Calculated properties

In the lab, Dy2O3 (Ia-3) shows a volume of 15.01 Å³/atom (diffraction). With DFT (r2SCAN), we obtain for dysprosia (R-3c, rhombohedral) a volume of 14 Å^3/atom.
With r2SCAN+rVV10, we obtain for Er<sub>11</sub>Ga<sub>2</sub>Si<sub>10</sub> (Immm, orthorhombic) a volume of 21 Å^3/atom.